Simulation summary

Crystal; Space group; System; experimental value; Functional; Remark; Result
Ge5Si9; Cm; [001]–[010] shear strain: +3.6%; -; PBE; doubtful: the k-points may have missed a band edge, or a crossing of bands; electron effective mass 0.34 m₀
InGaSe3; P63/mmc; -; -; PET-OMat-S (machine-learned potential); -; bulk modulus 52 GPa
YGe2SbTe5; P3m1; ordered P3m1 structure with 20% unlike-atom pairs; -; rVV10; -; atomic volume 32 Å³ per atom
SiGe; Imm2; -; Si0.5Ge0.5 (diamond-type random alloy, Fd-3m): highest zone-centre phonon 490 cm⁻¹ (film, 300 K, Raman scattering); r²SCAN; without LO-TO splitting; highest phonon wavenumber at q = 0 (without LO–TO splitting) 469 cm⁻¹
tetragonal potassium niobate; -; -; -; r²SCAN; -; calculated energy gap 2.0 eV
In2SbAs; P-4m2; -; -; PBEsol; -; "theoretical density 5.642 g/cm³; mean nearest-neighbor separation 2.702 angstrom; lattice parameter a 4.461 angstrom; c lattice constant 6.304 angstrom; average distance from the Sb site to its 4 nearest neighbors 2.793 angstrom"
Au7Ag; Pmmm; +1.5% axial strain in the [001] direction; -; EAM (force field); -; atomic volume 17 Å³ per atom
TiSiO4 (titanium orthosilicate); R3m; -; -; SevenNet-0 (machine-learned potential); -; "Γ-point frequency of the computational cell's topmost phonon branch 1156 cm⁻¹; energy relative to the ordered F-43m structure 17.18 meV per atom"
WCrO6; -; 2D sheet, strained +2% along both in-plane axes; -; PBE; -; "mean nearest-neighbor separation 1.729 angstrom; distance between the outermost atomic planes 6.047 angstrom; shortest Cr–neighbor distance in the first coordination shell 1.576 angstrom; maximum distance from Cr to its first-shell neighbors 1.597 angstrom"
NaLuBiI; P4/mmm; -; -; MACE-MPA-0 (machine-learned potential); -; formation energy per atom -0.9 eV per atom
Sc3BiO6; R3; +1.5% axial strain in the [0001] direction; -; GW (G0W0@PBE); -; calculated energy gap 4.2 eV
Mg2Cd4Se3Te3; P3m1; -; -; HSE06; -; calculated minimum direct energy gap 1.358 eV
SbBP2; P3m1; -; -; PBEsol; -; formation energy per atom 0.2 eV per atom
YScInN3; I4mm; -; -; WC; doubtful; electron effective mass 0.28 m₀
stannite CZTSe; -; -1.6% axial strain in the [100] direction; unstrained Cu2ZnSnSe4 (I-42m): volume 22.93 Å³/atom (diffraction); r²SCAN; -; atomic volume 23 Å³ per atom
KNi2Se2; I4/mmm; +2% biaxial strain in the (001) plane; unstrained KNi2Se2 (I4/mmm): volume 20.49 Å³/atom (diffraction); PBEsol; -; atomic volume 19 Å³ per atom
Mo (molybdenum); I4/mmm; -; -; LDA; -; DOS near EF (about ±0.4 eV) 0.913 states/eV per atom
Cu2ZnHfSe4; I-4; -; -; MACE-MPA-0 (machine-learned potential); -; formation energy per atom -0.6 eV per atom
Ge2CO2; I-4m2; biaxial ε∥ = -0.8%, (001) plane; -; LDA; -; "energy difference ΔE with respect to the unstrained lattice 1.426 meV per atom; average in-plane stress (tensile positive) -2.521 GPa"
V3CrO8; Cmmm; biaxial ε∥ = +1.5%, (001) plane; -; PBEsol; -; "maximum distance from Cr to its first-shell neighbors 1.945 angstrom; out-of-plane strain ε⊥ for the (001) orientation -1.146 %"
W2TeO9; Cmmm; -; -; PBE; doubtful: it includes the strain energy of another functional's geometry; formation energy per atom -1.6 eV per atom
Cs4SnS4; P-43m; +3.6% biaxial strain in the (001) plane, other dimensions held; -; PBEsol; -; "energy difference ΔE with respect to the unstrained lattice 8.040 meV per atom; average in-plane stress (tensile positive) 0.863 GPa"
ZrPI; -; 2D sheet, strained +2% along both in-plane axes; -; PBE; -; harmonic mean of the directional hole effective masses 0.367 m₀
Pb2ZrTiO6 (PZT 50/50); P4mm; ordered P4mm structure with 67% unlike-atom pairs; -; r2SCAN+rVV10; -; atomic volume 14 Å³ per atom
Ge2VSbTe5; P3m1; +0.5% axial strain in the [11-20] direction; -; rev-vdW-DF2; -; calculated energy gap 0.0 eV
Mg3Zn4S3Se4; Imm2; -; -; PBEsol; -; maximum distance from Mg to its first-shell neighbors 2.542 angstrom
Ba2YBiO6; P4/mmm; -; -; LDA; doubtful; harmonic mean of the directional hole effective masses 0.791 m₀
TaNbO5; P2/m; +0.5% biaxial strain in the (100) plane; -; r²SCAN; -; "harmonic mean of the directional hole effective masses 1.745 m₀; energy difference ΔE with respect to the unstrained lattice 0.535 meV per atom; average in-plane stress (tensile positive) 1.700 GPa"
zinc-blende scandium nitride; F-43m; -; -; r²SCAN; doubtful; harmonic mean of the directional hole effective masses 1.751 m₀
Hf2ZrTi2N5; Imm2; biaxial ε∥ = +2%, (001) plane; -; PBEsol; -; atomic volume 11 Å³ per atom
Co2GeS2Se; P2_1; biaxial ε∥ = -2.4%, (010) plane; -; PBEsol; -; "maximum distance from Se to its first-shell neighbors 2.357 angstrom; out-of-plane strain ε⊥ for the (010) orientation 0.937 %"
InBN2; Pmm2; -; -; vdW-DF2; -; electron effective mass 0.25 m₀